First-principles data

Compound & Space group & Case & experimental value & Theory & Theoretical Eg [eV] \\
\hline
GaAlN2 & Cm & - & - & DFT (PBE) & 2.8 \\
YAl3N4 & Cmmm & -1.5% biaxial strain in the (001) plane & - & DFT-LDA & 1.5 \\
HfZrP2I2 & - & sheet & - & HSE06@PBE & 2.5 \\
Zr4V4W3Re & C2/m & +2% uniaxial strain along [100] & - & revPBE & 0.0 \\
In2Sc4N3Sb3 & P3m1 & - & - & r²SCAN+rVV10 & 0.0 \\
Heusler LiAg2In & Fm-3m & - & - & WC & 0.0 \\
Ba2LiGaO4 & P4/mmm & - & - & HSE06@PBE & 3.1 \\
vanadium oxymonochloride & Pmmn & -1.6% biaxial strain in the (001) plane & unstrained VOCl (orthorhombic layered oxyhalide (FeOCl type), Pmmn): band gap 2.0 eV (optical absorption) & DFT-LDA & 0.0 \\
Pb2SnTiO6 & P21/c & +1.5% biaxial strain in the (001) plane & - & DFT (PBEsol) & 1.5 \\
ScInAl2N4 & P3m1 & at 3 GPa & - & HSE03 & 2.5 \\
ZnSiN2 & P3m1 & - & - & r²SCAN+D3(BJ) & 1.2 \\
Co2Pd & P-3m1 & +1.5% biaxial strain in the (0001) plane, other dimensions held & - & DFT-LDA & 0.0 \\
Au6CSi2 & P-62m & at 12 GPa & - & DFT (PBEsol) & 0.0 \\
aluminium nitride & P63/mmc & at 2 GPa & AlN (wurtzite, P63mc) at ambient pressure: band gap 6.1 eV (0 K) & GW (G₀W₀@PBE) & 2.9 \\
Pb2ZrHfO6 & Fm-3m & on the lattice of Pb2ZrTiO6 & - & DFT (PBE) & 2.4 \\
LaSnAlTiO6 & F-43m & - & - & HSEsol & 3.1 \\